Simulation summary

Crystal  Symmetry  Case  experiment  Theory  Remark  Calculated Eg [eV]
CoLuPO  P4/nmm  -  -  PBEsol  -  0.00
Ba2N  P4/nmm  on the lattice of Ba2O  unstrained Ba2N (R-3m): band gap 0 eV (metallic, no gap)  r2SCAN  -  0.00
W-Mo-Al compound WMoAl₁₀  P312  -  -  HISS  -  0.00
B8 aluminium phosphide  -  -  AlP (F-43m): band gap 2.45 eV (300 K, indirect)  HSE12s  -  0.00
calcium platinum germanide (CaPtGe)  Imm2  -  -  HSE06  -  0.00
rocksalt lead(II) sulfide  -  -  band gap 0.4 eV (galena)  SCAN+rVV10  -  0.55
copper platinum silicide (CuPt₂Si)  C2/m  -  -  LDA  -  0.00
beryllium zinc selenide (Be₂ZnSe₃)  Cc  +2.4% (001) biaxial strain  -  HSE06  -  3.46
Ti-Ni compound TiNi₂  Cmcm  uniaxial strain ∥ [010]: +2%, transverse dimensions constant  -  HSE06  -  0.00
barium strontium hafnium oxide (BaSrHf₂O₆)  R3  at 10 GPa  -  HSE06  -  6.19
Hf-Sc-Ag compound HfScAg₈  P4/m  -  -  PBEsol  -  0.00
Na2Ga2S3Se  R3m  on the lattice of In2Ga2S3Se  -  LDA  -  0.00
Zr2As  P-62m  on the lattice of Ti2As  -  PBEsol  -  0.00
Fe₂Mn₄Si₃Ge₃  Imm2  -  -  HSE12  -  0.00
Fe-Cu compound Fe₃Cu  I4/mmm  -  -  HSE06  -  0.00
Al₂BAs₃  P3m1  uniaxial strain ∥ [0001]: +1%, transverse dimensions constant  -  HSEsol  -  1.16
Ca3TaN3  Cmcm  -  -  HSE12s  -  1.19
magnesium zinc selenide (MgZn₂Se₃)  P6₃mc  -  -  GW (G₀W₀@r2SCAN)  -  2.99
cadmium iridium fluoride (CdIrF₆)  R3̄  -  -  HSE06  doubtful  2.12
Zr-In-Al compound Zr₂InAl  P4/mmm  -1% (100) biaxial strain  -  HISS  -  0.00
beryllium magnesium cadmium telluride (BeMgCd₂Te₄)  P4̄2m  +1.6% (001) biaxial strain  -  HSE06  -  2.32
Ti-Rh-Li compound TiRh₂Li  P4/mmm  keeping the TiRh₂Zn lattice  -  HSEsol  -  0.00
W-Nb compound WNb  Fd3̄m  -  -  HSE12s  -  0.00
zinc gallium selenide (Zn₃Ga₂Se₆)  R3  uniaxially strained by -1% along [0001]  -  HSE06  -  2.26